According to r²SCAN, BaSrSnTiO6 [No. 47] has a volume of 13.1 Å³/atom. According to r²SCAN+D3(BJ), GeC [No. 187] has an E_f of 1.62 eV per atom. At the MACE-MPA-0+D3(BJ) (machine-learned potential) level, SbTaO4 [No. 65] shows a lowest zone-center optical phonon frequency (negative if imaginary) of -117.2 1/cm. According to revPBE, Li8Se3O [No. 221] (lattice fixed to that of Li8S3O) has a CBM effective mass of 0.44 m_e. At the PBEsol level, B2 LaMg [No. 221] shows a volume of 29.9 Å³/atom. In the lab, it shows a volume of 31.29 Å³/atom (diffraction). At the MACE-MPA-0 (machine-learned potential) level, Na3CuBr4 [P-43m] shows a lowest zone-center optical phonon frequency (negative if imaginary) of 29.20 1/cm. According to LDA, PbZrO3 [No. 99] ((001) biaxial strain, ε = -0.75%) has a volume of 14.0 Å³/atom. As measured, unstrained PbZrO3 (Pbam) has a volume of 14.27 Å³/atom (100 K, diffraction). According to PBEsol, a two-dimensional structure of BiTaSe4 (uniaxial ΔL/L_0 = -1% along the in-plane direction orthogonal to a shortest lattice vector) has a vacuum work function of 5.64 eV. At the LDA level, VSn2S6 [P-3m1] (-2% uniaxial strain along [11-20]) shows a total magnetic moment per atom of 0.11 μ_B/atom. According to PBE, IrO2 [P42/mnm] (-2.4% uniaxial strain along [100], other dimensions held) has an average distance from each atom to its closest neighbor of 1.962 Å, a shortest O–X distance (X in the first shell) of 1.962 Å and a longest O–neighbour distance in the first coordination sphere of 2.002 Å. At the PBE+D4 level, Cs2Rb2Cl3Br [No. 99] ((100) biaxial strain, ε = +0.8%) shows an E_strained − E_unstrained of 0.434 meV per atom and a mean biaxial stress (tension positive) of 0.235 GPa. According to PET-MAD-S 1.6 (machine-learned potential), Ba2HfZrSe6 [No. 164] has an E_f of -1.89 eV per atom. At the BLYP level, CSi3 [P3m1] shows a volume of 15.6 Å³/atom. According to PBEsol, 4H-SiC [P63mc] (at 4 GPa) has a lowest zone-center optical phonon frequency (negative if imaginary) of 188.4 1/cm and a one-third of the trace of the high-frequency dielectric tensor of 7.138. As measured, SiC (4-layer polytype, P63mc) at ambient pressure has an electronic permittivity of 6.56 (in the basal plane, long-wavelength limit of Cauchy fit to measured indices). At the r²SCAN level, Au3PTe4 [No. 121] shows a computed energy gap of 0.00 eV. According to r²SCAN+rVV10, BaAl2B2O7 [No. 155] (remark: doubtful) has a hole eff. mass (directional harmonic avg.) of 4.539 m_e.